Computed values

When trigonal ScInGa₂O₆ (space group P3̄m1) is calculated with r2SCAN, the lowest optical phonon at the zone centre (negative if imaginary) is 100.4 cm⁻¹.
We ran r2SCAN on tetragonal Mg₂GaVP₄ (space group I4̄) (+2% biaxial strain in the (100) plane) and found that its lowest optical phonon at the zone centre (negative if imaginary) is 98.74 cm⁻¹.
When Cu3TaAs2I2 (space group Cmm2) is calculated with PBEsol, the lowest optical phonon at the zone centre (negative if imaginary) is 55.28 cm⁻¹.
We ran LDA on GeSi2 (space group Imma) and found that its lowest optical phonon at the zone centre (negative if imaginary) is 105.8 cm⁻¹.
We ran MACE-MPA-0 (machine-learned potential) on MnPtBi (space group P42/mmc) and found that its lowest optical phonon at the zone centre (negative if imaginary) is 52.75 cm⁻¹.
We ran SevenNet-l3i5 (machine-learned potential) on a freestanding sheet of ordered AlTe₀.₂₅Se₀.₂₅S₀.₅ and found that its lowest optical phonon at the zone centre (negative if imaginary) is 45.29 cm⁻¹.
Measurements on Ga0.5Al0.5N (alloy, P63mc) find an electronic permittivity of 4.4 (film, in the basal plane, infrared ellipsometry). We ran PBE on CuAu-ordered Ga₀.₅Al₀.₅N and found that its lowest optical phonon at the zone centre (negative if imaginary) is 249.9 cm⁻¹ and its mean electronic relative permittivity is 5.227.
We ran PBE on tetragonal Sn₃Al (space group P4/mmm) (remark: doubtful) and found that its lowest optical phonon at the zone centre (negative if imaginary) is 41.00 cm⁻¹.
We ran PBE+D3(BJ) on W2S3Se (space group P-3m1) (-1.2% biaxial strain in the (0001) plane) and found that its lowest optical phonon at the zone centre (negative if imaginary) is 19.81 cm⁻¹.
We ran PET-OMAD-S+D3(BJ) (machine-learned potential) on HfSSe (space group C2/m) (+2.25% shear strain between [010] and [001]) and found that its lowest optical phonon at the zone centre (negative if imaginary) is 61.50 cm⁻¹.
We ran EAM (force field) on L12 AuAg3 (space group Pm-3m) and found that its lowest optical phonon at the zone centre (negative if imaginary) is 98.65 cm⁻¹.
We ran LDA on orthorhombic AgPd₂Au (space group Cmmm) and found that its lowest optical phonon at the zone centre (negative if imaginary) is -45.08 cm⁻¹.